Calculated properties

crystal  symmetry  case  method  remark  result  lab value
chalcopyrite silver gallium diselenide  -  -  PET-MAD-S 1.6+D3(BJ) (machine-learned potential)  -  elastic stiffness c44 19.39 GPa; polycrystalline Poisson's ratio ν (Hill average) 0.368; longitudinal sound speed in the polycrystalline material 3.673 km s⁻¹; S-wave velocity of the polycrystalline material 1.676 km s⁻¹; θD^el 193.9 K  C44 21.2 GPa (inelastic neutron scattering), Debye temperature 156 K (chalcopyrite)
TiNbMo14  Cmmm  -  optB88-vdW  -  DOS within ~0.4 eV of EF 0.590 states/eV per atom  -
SrIn5(10-10) surface  P6/mmm, no. 191  t_film = 17.9 Å  HSEsol  -  electron work function 4.1 eV  -
CsPS3  Immm, no. 71  neutral point defect V_S (5-fold site), 40-atom cell, μi = μi(pure element)  PBEsol+D3  doubtful: it includes the strain energy of another functional's geometry  defect formation enthalpy ΔHf 1.1 eV  -
Y3IrO(100) surface  Cmcm, no. 63  t_film = 7.3 Å  r²SCAN  -  surface energy σ 1.2 J m-2  -
TiHf2NbO8  Pmm2, no. 25  point defect Er_Hf (site 2 of 2), sublattice concentration 1/4  PBEsol  -  substitutional energy 0.0 eV  -
Mg4As3  I-43d, no. 220  point defect Ag_Mg, sublattice concentration 1/16  r²SCAN  -  average of the 9 shortest interatomic distances from the doping site 3.014 Å; volumetric strain based on volume per atom 3.311 %  -
AlAsO4  Cmmm  (100) surface, 15.0 Å film  vdW-DF3-opt1  -  surface energy σ 2.3 J m-2  -